DFT results

With rev-vdW-DF2, we obtain for Ga2Al2Se3S [P3m1, No. 156] (at 1 GPa) an atomic volume of 23 Å^3/atom. Calculations on the scandium titanium nitride Sc2Ti3N4 [P-3m1, No. 164] (-1% biaxial strain in the (0001) plane) with PBEsol yield an atomic volume of 11 Å^3/atom. Calculations on Al2Se3S2 [Cm, No. 8] with PBEsol yield a static relative permittivity of 19. When unstrained Li3PO4 (Pnma) is measured, the optical gap is 8.16 eV (single crystal, 293 K, optical absorption edge at K = 100 cm-1). With TPSSh, we obtain for β-Li3PO4 [Pmn21] (-3% uniaxial strain along [100], other dimensions held) a calculated electronic band gap of 7.5 eV. With MACE-MPA-0 (machine-learned potential), we obtain for Cs2CdGeTe4 [I-42m, No. 121] an atomic volume of 42 Å^3/atom. Calculations on the Ta-Co compound TaCo [Pmma, No. 51] (on the lattice of TaIr) with r2SCAN yield an average DOS within approximately ±0.4 eV of the Fermi level of 1.060 states/eV per atom. Calculations on Hf5C4S [R-3m, No. 166] with SevenNet-0 (machine-learned potential) yield an atomic volume of 13 Å^3/atom. Calculations on the Pt-Al compound Pt2Al3 [P-3m1, No. 164] (+2.4% uniaxial strain along [0001]) with SCAN yield an average DOS within approximately ±0.2 eV of the Fermi level of 0.163 states/eV per atom. Calculations on the Ni-Pd-Fe compound NiPd2Fe [P4/mmm, No. 123] with MACE-MPA-0 (machine-learned potential) yield a heat of formation of -0.1 eV atom⁻¹. Calculations on the manganese cobalt selenide MnCo2Se4 [C2/m, No. 12] with r2SCAN yield an average DOS within approximately ±0.2 eV of the Fermi level of 0.199 states/eV per atom, a spin polarization near the Fermi level of 97.74 % and a highest spin magnetic moment among all atomic sites of 4.129 μB. Calculations on Ir4Pt6Ni2CuAu3 [P1, No. 1] (at 6 GPa) with r2SCAN yield a maximum distance from Pt to its first-shell neighbors of 2.931 Å and a relative volume change of -2.264 %. With PET-OMat-S (machine-learned potential), we obtain for NpIr2Si2 [P4/nmm] (remark: not the ground state) a lowest zone-centre optic mode frequency (negative when imaginary) of 60.72 1/cm. With DD-r²SCANH, we obtain for the cadmium beryllium telluride Cd3Be2Te5 [Imm2, No. 44] a calculated lowest direct bandgap of 2.423 eV. Calculations on the magnesium cadmium mercury telluride Mg3Cd2HgTe6 [Cm, No. 8] with vdW-DF2 yield an effective mass of electrons of 0.09 m₀. With r²SCAN-L, we obtain for KNp2S6 [Immm] (remark: doubtful: it includes the strain energy of another functional's geometry) a heat of formation of -1.5 eV atom⁻¹. With PBEsol+DMFT, we obtain for C15 YCo2 a largest lasting magnetic moment of any d shell in the paramagnetic regime of 0.336 μB, a largest instantaneous d-shell moment m_inst of 1.482 μB and a quasiparticle mass renormalization of 1.621. In the lab, TaSeS (1T, P-3m1) shows a band gap of 0 eV (a metal, no gap). Calculations on TaSeS [P-3m1, No. 164] with HSE06+D3(BJ) yield a calculated electronic band gap of 0.0 eV. Calculations on the Mg-Pt-Al compound Mg5Pt6Al [Immm, No. 71] with r2SCAN yield a heat of formation of -1.0 eV atom⁻¹. Calculations on the zirconium indium nitride Zr2InN [R3m, No. 160] with SG4 yield an average DOS within approximately ±0.2 eV of the Fermi level of 0.444 states/eV per atom and an avg. Fermi velocity v_F of 3.848 10⁵ m/s. With HISS, we obtain for FeCo2Al3 [P4/mmm] a calculated electronic band gap of 0.0 eV. Calculations on CsIF [I4/mmm] with PET-MAD-S 1.6 (machine-learned potential) yield a lowest zone-centre optic mode frequency (negative when imaginary) of 24.72 1/cm. With MACE-MPA-0 (machine-learned potential), we obtain for the beryllium mercury sulfide BeHg3S4 [P-43m, No. 215] a longitudinal sound velocity v_l (polycrystalline) of 3.607 km s⁻¹, a polycrystalline transverse sound velocity of 1.828 km s⁻¹ and a Debye temperature derived from elastic moduli of 214.2 K. With SevenNet-l3i5 (machine-learned potential), we obtain for BaSeCl [C2/m] an atomic volume of 33 Å^3/atom. With HISS, we obtain for the Ta-Ir-Rh-Co compound Ta4IrRhCo2 [Amm2, No. 38] (on the lattice of Zr4IrRhCo2) a net magnetic moment μ of 0.5 μB/atom.